When HfTiO₄ (P4̄m2) (pressure: 20 GPa) is calculated with PBE, the dilatation ΔV/V is -9.195 %. We ran bond-order (force field) on CdZnTe₂ (P3m1) (+1.5% strain along [112̄0], no Poisson relaxation) and found that its lowest q = 0 optical phonon frequency ν_opt (minus sign if imaginary) is 61.80 1/cm. When Ge₂Bi₂Te₅ (R3m) is calculated with rev-vdW-DF2, the ΔHf is -0.15 eV per atom. Measurements on Ge2Bi2Te5 (P-3m1) find a formation enthalpy of -210 kJ/mol (powder, 298 K, EMF of concentration cells). When WMo₃S₇Se (P3m1) ((0001)-plane biaxial strain: -1%) is calculated with PBEsol, the hole eff. mass (directional harmonic avg.) is 1.046 mₑ. We ran TPSS on Sc₃In₂N₅ (I4/mmm) (remark: doubtful: it includes the strain energy of another functional's geometry) and found that its ΔHf is -1.07 eV per atom. We ran LDA on PdCoB2 (I-4m2) and found that its V/N is 8.7 A^3/atom. We ran PET-OMAD-S (machine-learned potential) on brannerite-type ZnV₂O₆ (C2/m) (-1.2% [010] uniaxial strain) and found that its V/N is 11.0 A^3/atom. Measurements on unstrained ZnV2O6 (C2) find a volume of 11.07 Å³/atom (diffraction). When Hf4NbN5 (I4/mmm) is calculated with PET-OMat-S (machine-learned potential), the bulk modulus is 261 GPa. We ran PBE on Au₂Bi (P6₃/mmc) and found that its V/N is 22.5 A^3/atom. Experiment gives Au2Bi (Fd-3m) a volume of 20.87 Å³/atom (diffraction). We ran SevenNet-l3i5 (machine-learned potential) on a sheet of SnSe2 (+2.4% biaxial strain in its plane) and found that its energy relative to the unstrained structure is 7.964 meV per atom and its mean normal membrane stress (tension positive) is 1.132 N/m. When WCr₃N₄ (P6̄m2) ((112̄0)-plane biaxial strain: -2.4%) is calculated with PBE (remark: doubtful), the density of states within about 0.2 eV of the Fermi energy is 0.648 states/eV per atom, the energy relative to the unstrained structure is 25.68 meV per atom and the average in-plane normal stress (+ tensile, − compressive) is -19.84 GPa. We ran mBJ on h-BN (P63/mmc) (-3% biaxial strain in the (0001) plane, other dimensions held) and found that its calculated smallest direct gap is 5.658 eV. In experiments on BN (hexagonal (layered), P63/mmc), the smallest direct gap is 6.42 eV (film, 300 K, photocurrent excitation spectroscopy). We ran AM05 on GaAlAs₂ (P3m1) ((0001)-plane biaxial strain: -1%) and found that its V/N is 22.5 A^3/atom. We ran PBE+D3 on AgCuIn (Cm) ((001)-plane biaxial strain: +3%) and found that its density of states within about 0.4 eV of the Fermi energy is 0.245 states/eV per atom. We ran SevenNet-0+D3(BJ) (machine-learned potential) on Li₂AgCl₃ (C2/m) and found that its V/N is 17.9 A^3/atom. We ran PBE on LaRhSi₃ (I4mm) (remark: without LO-TO splitting) and found that its ω_max(Γ) is 353 1/cm. When LiCoF₄ (P2₁/c) (magnetic ordering: ferromagnetic) is calculated with HSEsol, the calculated VBM–CBM gap is 3.75 eV. When 4H-Au (+1.5% strain along [0001], no Poisson relaxation) is calculated with PW91, the mean Fermi speed is 13.07 10⁵ m/s. We ran r2SCAN on YAlN2 (R-3m) (remark: without LO-TO splitting) and found that its ω_max(Γ) is 696 1/cm. We ran PBEsol on YSc₂In₂N₅ (P1̄) and found that its Voigt–Reuss–Hill shear modulus is 109.6 GPa, its Young's modulus E in the Hill approximation is 274.8 GPa, its highest phonon frequency at q = 0 for the cell used in the calculation is 604.7 1/cm, its energy relative to the C2/m ordering is 9.975 meV per atom, its νH is 0.254 and its longitudinal wave speed cL in a polycrystal is 7.190 km s⁻¹. We ran PBE+U on GdIr₄C₄ (P4₂/n) and found that its magnetic moment per atom is 0.78 μB/atom. When Fe₂PtPd (P4/mmm) ((100)-plane biaxial strain: -2%) is calculated with optB86b-vdW, the magnetic moment per atom is 1.61 μB/atom. When zinc-blende SiGe (F-43m) is calculated with GFN1-xTB (tight binding), the Voigt–Reuss–Hill shear modulus is 38.81 GPa, the Young's modulus E in the Hill approximation is 99.55 GPa and the ΔE (vs. Imm2 phase) is 12.73 meV per atom. When NaBiTi2O6 (P4/mmm) is calculated with PBE (remark: doubtful), the electron effective mass m* is 0.71 mₑ.